First-principles data

1. HfTiN₂ (space group C2/m), ε_biax = +2.4% in the (001) plane: DFT (PBE) atomic volume 11.1 Å³/atom
2. Li₂AgCrF₆ (space group P2₁/c): PBE+U atomic volume 12.3 Å³/atom
3. defect chalcopyrite zinc indium selenide, ε_biax = +2.25% in the (001) plane: DFT (PBEsol) atomic volume 27.0 Å³/atom; vs experimental value: unstrained ZnIn2Se4 (I-4): volume 26.60 Å³/atom (diffraction)
4. In₂MoO₆ (space group P3̄1m): vdW-DF-C09 atomic volume 12.0 Å³/atom
5. Ga₆InAlN₈ (space group P4̄2m), ε_biax = +0.5% in the (001) plane: DFT (PBEsol) atomic volume 11.8 Å³/atom
6. BAlN₂ (space group P3m1): SevenNet-0 (machine-learned potential) atomic volume 8.2 Å³/atom
7. CsAgO (space group Cmcm): PBE+U+D3 atomic volume 30.6 Å³/atom; vs experimental value: CsAgO (I4/m): volume 27.01 Å³/atom (diffraction)
8. GdAu₂ (space group P6/mmm), under an applied pressure of 3 GPa: MACE-MPA-0 (machine-learned potential) atomic volume 21.8 Å³/atom
9. CoPd3Si8 (space group Pmmm): DFT (PBE) atomic volume 15.4 Å³/atom
10. 6H-silicon carbide (space group P6₃mc), ε_biax = +1.5% in the (0001) plane: MEAM (force field) atomic volume 10.6 Å³/atom; vs experimental value: unstrained SiC (6-layer polytype, P63mc): volume 10.36 Å³/atom (diffraction)
11. Tl₃AsO₃ (space group R3m): rSCAN atomic volume 21.0 Å³/atom
12. Ge2Si (space group P3m1), +4.5% biaxial strain in the (0001) plane: SevenNet-l3i5 (machine-learned potential) atomic volume 23.8 Å³/atom